Simulation summary

DFT (PBE) run on tetragonal WGeSi in No. 107, (110) slab, 4.6 Å film finished: workfunction = 4.50 eV
DFT (PBE) run on rhombohedral Nb2CN in No. 166, (11-20) slab, 4.7 Å film finished: workfunction = 3.98 eV
DFT (PBEsol) run on Fe2CoNi2 in I4/mmm, (110) surface, 3.5 Å film finished: workfunction = 4.82 eV
rev-vdW-DF2 run on orthorhombic carbon in No. 69, 2D slab, 2 layers (remark: doubtful) finished: workfunction = 4.45 eV; vs observed: C (graphene, P63/mmc): work function 4.6 eV (monolayer)
vdW-DF-C09 run on cubic titanium carbide, (001) slab, 8.6 Å film finished: workfunction = 4.45 eV; vs observed: work function 3.8 eV ((001) face, experiment quoted from Oshima et al.)
rSCAN run on monoclinic Ta2PdS6 in No. 12, 2D slab, 1 layer finished: workfunction = 5.65 eV
WC run on cubic YSn3, (111) slab, 8.0 Å film finished: workfunction = 4.07 eV
rev-vdW-DF2 run on orthorhombic TaNb2N3 in No. 38, (010) slab, 7.4 Å film finished: workfunction = 4.51 eV